| crystal | symmetry | system | functional | remark | highest optical phonon frequency at Γ [1/cm] | experiment |
|---|---|---|---|---|---|---|
| Ta2N2PCl | Pc | - | PET-MAD-S 1.6 (machine-learned potential) | without LO-TO splitting | 708 | - |
| HgZnS2 | P3m1 | - | DFT (PBEsol) | without LO-TO splitting | 333 | - |
| Mg2Zn3O5 | R3m | - | SevenNet-0 (machine-learned potential) | without LO-TO splitting | 591 | - |
| TaCoAl2 | P4/mmm | - | PET-OMat-S (machine-learned potential) | without LO-TO splitting | 385 | - |
| MgSnN2 | R3m | - | DFT-LDA | doubtful; without LO-TO splitting | 679 | - |
| Ba2TiMnO6 | Fm-3m | - | SevenNet-l3i5 (machine-learned potential) | not the ground state; without LO-TO splitting | 612 | - |
| Sc2GaN3 | Immm | uniaxially strained by +1.2% along [100] | DFT (PBEsol) | without LO-TO splitting | 583 | - |
| MgNb2O6 | P42/mnm | - | DFT (PBEsol) | without LO-TO splitting | 851 | MgNb2O6 (Pbcn): highest zone-centre phonon 906.8 cm⁻¹ (powder, doped, Raman) |